BaZn4Ge2Si in P4/mmm
functional: hybrid DFT (HSE06)
theoretical band gap: 0.00 eV

CoNiRh2 in #119, cell parameters taken from CoRh2Pt
functional: DFT (LDA)
theoretical band gap: 0.00 eV

CdSe4Zn3 in #215
functional: hybrid DFT (HSE06)
theoretical band gap: 2.14 eV
observed: CdSe4Zn3 (alloy, F-43m): band gap = 2.46 eV (film, 15 K, photoluminescence)

GaInTe in #156, -2% [0001] uniaxial strain
functional: DFT (PBEsol)
theoretical band gap: 0.00 eV